DFT results

1. ScCuSSe (C2/m): HSE06 formation enthalpy -1.43 eV per atom
2. (110) ordered Hf0.25Ti0.75Si surface (Pmc21), 8.3 Å film: r²SCAN E_vac − E_F 3.73 eV
3. ScMnGe (I4/mmm): r²SCAN (remark: doubtful) mean atomic volume 17.8 Å³/atom
4. Ti5Al2CN2 (R-3m), neutral antisite N on the C sublattice, 40-atom cell: HISS density of states within about 0.4 eV of the Fermi energy 0.329 states/eV per atom
5. H2HgNBr (Pmma): LDA polycrystalline transverse sound velocity 1.397 km s⁻¹, Debye temperature from elastic wave velocities 189.9 K
6. (110) AgBi3O4Br2 surface (Amm2), 7.8 Å film: r²SCAN E_vac − E_CBM 3.21 eV
7. (11-20) ordered Mg0.25Cd0.25Zn0.5Te surface (R3m), 4.4 Å film: r²SCAN E_surf 0.25 J/m²
8. theta-Al2O3 (C2/m), Cr substituting for Al (6-fold site), 1 in 12: r²SCAN (remark: doubtful: differences from other cells or methods may come from unequal k-meshes, smearings or other settings) max. atomic spin moment m_s 2.562 μB
9. Ti2Te2P (R-3m), isolated sheet, 2 layers: r2SCAN+D3(BJ) E_vac − E_F 5.03 eV
10. C15 TiCo2, Co-site Pb, 1 in 16: HSE06 (remark: doubtful: the cells may be in different spin or electronic states, so their differences needn't come from the stated change) density of states within about 0.4 eV of the Fermi energy 0.472 states/eV per atom
11. BaCaPb (Pnma): r²SCAN formation enthalpy -0.79 eV per atom
12. Sr2Ga3 (C2/c), Ga-site Al (site 3 of 3), 1 in 18: r²SCAN ΔE_sub 0.53 eV
13. YFe4Ge2, (100) film, about 7 Å thick: r²SCAN density of states within about 0.2 eV of the Fermi energy 0.842 states/eV per atom, DOS spin polarization near E_F -30.53 %, max. atomic spin moment m_s 2.656 μB
14. Hf4MoGe3 (C2/c): r2SCAN+SOC density of states within about 0.4 eV of the Fermi energy 0.494 states/eV per atom
15. (110) NiAu2Zn surface (P4mm), 6.0 Å film: SG4 density of states within about 0.2 eV of the Fermi energy 0.508 states/eV per atom
16. (101) SrCu4Ga4 surface (I4/m), 7.9 Å film: BLYP (remark: doubtful: it includes the strain energy of another functional's geometry) E_surf 0.60 J/m²
17. Ni5ZnAl2 (Cmmm), neutral Zn vacancy, 32-atom cell, from the pure elements: HSE06 (remark: doubtful: it includes the strain energy of another functional's geometry) defect formation energy 2.20 eV
18. CaMg3Nb2N6 (P1): HSE06 calculated bandgap energy 2.28 eV
19. TaPdCu4 (F-43m), neutral vacant Pd site, 24-atom cell: r²SCAN density of states within about 0.4 eV of the Fermi energy 0.479 states/eV per atom
20. AlPSiS (P3m1): HLE16 hole effective mass m_h* harmonically averaged over directions 0.899 m₀
21. Lu8O8H7F (R3m): SevenNet-l3i5 (machine-learned potential) mean atomic volume 11.9 Å³/atom
22. CdSe (Pmmn): MACE-MPA-0 (machine-learned potential) mean atomic volume 33.2 Å³/atom [expt.: CdSe (P63mc): volume = 28.05 Å³/atom (diffraction)]
23. LaPrSc2Pt4Ge4 (C2/m): PBEsol average distance from La to its 14 nearest neighbors 3.292 Å, average distance from Pr to its 14 nearest neighbors 3.278 Å
24. Li2MgRuO4 (P2/m), neutral antisite Li on the Ru sublattice, 32-atom cell: r²SCAN average outward breathing displacement of the defect's nearest neighbours 0.133 Å, maximum host-atom displacement 0.179 Å
25. ordered In0.5Ga0.5S0.5Se0.5 (C2/m), Ga-site Ge, 1 in 6: r2SCANh calculated highest occupied to lowest unoccupied eigenvalue gap 0.584 eV, net spin magnetization integrated over the cell 1 μB, max. atomic spin moment m_s 0.197 μB
26. Bi2Sb4S4Te5 (Cm), isolated sheet, 1 layer: r2SCAN+rVV10 ionization potential 5.31 eV
27. TiMnS4 (P2/m), isolated sheet, 1 layer: r2SCAN+rVV10 max. atomic spin moment m_s 3.039 μB
28. Ge2Si7C3 (Cm): MS2 (remark: doubtful: it includes the strain energy of another functional's geometry) formation enthalpy 0.27 eV per atom
29. TiMo6Al (Pm-3), Al-site Zn, 1 in 4: r²SCAN density of states within about 0.4 eV of the Fermi energy 0.625 states/eV per atom
30. TiRh4Al5 (P4/mmm): PBEsol density of states within about 0.4 eV of the Fermi energy 0.378 states/eV per atom
31. CaZn2GaAl (Imm2), (100) surface, 10.2 Å film: r²SCAN E_vac − E_F 3.99 eV
32. ordered Ba0.5Sr0.5, film with its surfaces parallel to the (001) planes, about 10 Å thick, with Ca for the outermost Ba: PBEsol E_vac − E_F 2.67 eV